Computed values

MACE-MPA-0 (machine-learned potential) gives monoclinic Cs₂SrZn₂S₄ (C2/m) a V/N of 29 Å³/atom.
r2SCAN predicts that MgCu2SiTe3S (Pc) has an energy of mixing ΔE_mix (reference states: MgCu₂SiS₄ and MgCu₂SiTe₄, both in space group Pmn21) of 29.41 meV per atom.
GFN1-xTB (tight binding) predicts that Ge at a substitutional site in rhombohedral graphite (carbon) (R-3m) (1 in 64) has a calculated energy gap between occupied and unoccupied states of 0.097 eV.
HSE06 gives Ba2CuO3 (Immm) an electronic density of states near the Fermi level (within about 0.4 eV) of 0.090 states/eV per atom.
LAK predicts that scheelite-type calcium molybdate (I4₁/a) has a calculated band-gap energy of 3.8 eV. Experimentally, it has a band gap of 4.5 eV (tetragonal scheelite, single crystal, optical absorption).
GAM predicts that a sheet of Sn2PtS6 (C2/m) (1 layer) has a conduction-band effective mass of 0.79 m0.
HSE06 gives Mg on the In site in tetragonal Ca₂Zn₂In (P4/mbm) (1 in 6) an electronic density of states near the Fermi level (within about 0.4 eV) of 0.489 states/eV per atom.
WC gives Lu on the Sr site in monoclinic double perovskite Sr₂CaMoO₆ (1 in 8) (remark: doubtful) a cell spin magnetic moment of 0.184 μB and a maximum local spin moment of 0.055 μB.
optPBE-vdW gives a neutral Si vacancy (site 3 of 3) in trigonal CoSi₄ (P3₁21) (30-atom cell) (remark: doubtful: the average over energy may be far from the value at the Fermi level itself, and can even change the other way) an electronic density of states near the Fermi level (within about 0.4 eV) of 0.294 states/eV per atom.
r2SCAN+rVV10 predicts that the (010) surface of La3FeAu (C2/m) (3.8 Å film) has an electronic density of states near the Fermi level (within about 0.2 eV) of 0.780 states/eV per atom, a spin polarization around the Fermi energy of 0.62 % and a maximum local spin moment of 0.133 μB.
PET-OMat-S (machine-learned potential) gives Br on the Te site in rhombohedral Sc₂AsTe (R-3m) (1 in 7) a substitution energy E_sub of 0.1 eV.
LDA gives O on the F site in trigonal AgTlGeF₆ (P312) (16.7% O) a cell spin magnetic moment of 1 μB and a maximum local spin moment of 0.420 μB.
PET-OMat-S (machine-learned potential) gives trigonal TaCo₂NiSi₅ (11-20) (P3m1) (5.7 Å film) a surface formation energy of 1.8 J m⁻².
r2SCAN predicts that W substituting for Ti in L12 TiPd3 (Pm-3m) (1 in 8) has a substitution energy E_sub of 3.6 eV.
HSE06 predicts that tetragonal MoCu₄ (110) (I4/mmm) (5.4 Å film) has an electronic density of states near the Fermi level (within about 0.2 eV) of 0.495 states/eV per atom.
PBEsol gives Zn substituting for In in Fe7InN2 (Fm-3m) (1 in 4) an electronic density of states near the Fermi level (within about 0.4 eV) of 1.117 states/eV per atom, a spin polarization around the Fermi energy of -26.36 % and a maximum local spin moment of 3.030 μB.
MS-B86bl gives Al on the Sn site in orthorhombic Pd₂Sn (Pnma) (1 in 8) (remark: doubtful: it includes the strain energy of another functional's geometry) a substitution energy E_sub of -0.9 eV.
r2SCAN gives neutral interstitial Sn in cubic Cs₂SnHgBr₆ (Fm-3m) (40-atom cell) (remark: doubtful: the moment doesn't fit the electron count, so bands are partly filled on this k-mesh) a cell spin magnetic moment of 1 μB and a maximum local spin moment of 0.434 μB.
r2SCAN+D3(BJ) gives fergusonite lutetium niobate (C2/c) (remark: doubtful: it includes the strain energy of another functional's geometry) a ΔEf of -3.5 eV/atom.
mBEEF gives triclinic SrMo₃W₃S₈ (P1) (remark: doubtful: it includes the strain energy of another functional's geometry) a ΔEf of -0.8 eV/atom.
PBEsol+SOC predicts that TaNbMnRu3 (I4/mmm) has a magnetic moment per atom of 0.7 μB/atom.
PBEsol gives AcLaTl2Te2Se2 (P2/m) a calculated band-gap energy of 1.1 eV.
HISS gives Zr on the Ta site (next to 4 Ge and 1 Si) in tetragonal ordered TaVGe₀.₅Si₀.₅ (P4mm) (1 in 8) an electronic density of states near the Fermi level (within about 0.4 eV) of 0.306 states/eV per atom.
r2SCAN+rVV10+SOC predicts that Pb on the Cu site in monoclinic ScCuSnS₃ (P2₁/m) (1 in 6) (remark: doubtful: it includes the strain energy of another functional's geometry) has a substitution energy E_sub of 2.0 eV.